Within DFT-r2SCAN, TaSbO5 (space group Pm) is found to have a theoretical Eg (direct) of 2.239 eV.
Within HSE06@PBE, Ba3SrNb2O9 (space group P63/mmc) (at 4 GPa) is found to have a theoretical Eg (direct) of 5.230 eV.
Within PBE0, ordered SnZr0.5Ti0.5O3 (space group P4/mmm, #123) is found to have a theoretical Eg (direct) of 2.904 eV.
Within DFT-HSE06, AlSc4InN6 (space group C2/m) is found to have a theoretical Eg (direct) of 2.832 eV.
Within DFT-HSE06, pyrite-type RuS2 (lattice parameters set to NiS2 values) is found to have a theoretical Eg (direct) of 1.958 eV. As measured, unstrained RuS2 (Pa-3) has a smallest direct gap of 1.85 eV.
ZrS2 (space group P4_2/nmc, #137) was studied in DFT (LDA), where its theoretical Eg (direct) equals 0.788 eV.
La2V2O9 (space group C2/m, #12) was studied in DFT-PBEsol (remark: doubtful: the gap is so narrow that the bands may be crossed or inverted), where its theoretical Eg (direct) equals 0.021 eV.
Within DFT-PBEsol, RbCaI3 (space group Pnma, #62) is found to have a theoretical Eg (direct) of 3.364 eV.
α-GeSe (space group Pnma, #62) was studied in GW (G₀W₀@PBEsol), where its theoretical Eg (direct) equals 1.237 eV. When it is measured, the smallest direct gap is 1.21 eV (orthorhombic layered, 300 K, photoreflectance).
CuBiOTe (space group P4/nmm, #129) was studied in DFT-r2SCAN (remark: doubtful: the gap is so narrow that the bands may be crossed or inverted), where its theoretical Eg (direct) equals 0.479 eV.
high quartz (SiO2) (6 GPa) was studied in HSE06@PBE, where its theoretical Eg (direct) equals 7.739 eV. As measured, SiO2 (P42/mnm) at ambient pressure has an optical gap of 8.75 eV (single crystal, 290 K, optical absorption threshold).
Within DFT-HSE06, beta-ZnP2 is found to have a theoretical Eg (direct) of 1.514 eV. Experimentally, it has a band gap of 1.6 eV (beta, monoclinic, exciton optical spectroscopy).
Within DFT-PBEsol, natrite (Na2CO3) (+2% (010) biaxial strain) is found to have a theoretical Eg (direct) of 3.843 eV.
Within DFT (LDA), YBiAlN3 (space group Imm2, #44) (4 GPa) is found to have a theoretical Eg (direct) of 1.194 eV.
MgSiP2 (space group Pna2_1, #33) (lattice parameters set to MgSiAs2 values) was studied in HSE06@PBE, where its theoretical Eg (direct) equals 2.678 eV. Measurements on unstrained MgSiP2 (chalcopyrite, I-42d) find a band gap of 2.34 eV (UV-vis-NIR transmittance).
Within PBE+D4, RbCl (space group Fm-3m, #225) (lattice parameters set to RbBr values) is found to have a theoretical Eg (direct) of 4.500 eV. Experiment gives unstrained RbCl (NaCl structure, Fm-3m) a band gap of 8.5 eV.
SrCuN (space group P6_3/mmc, #194) was studied in HSEsol, where its theoretical Eg (direct) equals 0.616 eV.
Within DFT-PBEsol, In2SbCl (space group Pmn2_1, #31) is found to have a theoretical Eg (direct) of 0.495 eV.
Within DFT-PBEsol, ordered In0.5Al1.5O3 (space group R3, #146) (+1% (0001) biaxial strain) is found to have a theoretical Eg (direct) of 3.603 eV.
Within HSE06@PBE, ordered W0.75Mo0.25SSe (space group Pmm2, #25) (-2% (010) biaxial strain) is found to have a theoretical Eg (direct) of 1.387 eV.
Within PBEsol+D3(BJ), tetragonal LaOCl (space group P4/nmm, #129) (+4.5% (100) biaxial strain) is found to have a theoretical Eg (direct) of 4.098 eV.
Hg2Zn6S7Se (space group P3m1) (-2% biaxial strain in the (11-20) plane) was studied in HSE06@PBE, where its theoretical Eg (direct) equals 1.739 eV.
WSeTe (space group P6_3mc, #186) (-1.5% (0001) biaxial strain) was studied in HSE06@PBE, where its theoretical Eg (direct) equals 1.827 eV.
Within HSE03, BiSbTe3 (space group R3m, #160) ([11-20]–[1-100] shear strain: +4.5%) (remark: doubtful: the gap is so narrow that the bands may be crossed or inverted) is found to have a theoretical Eg (direct) of 0.078 eV.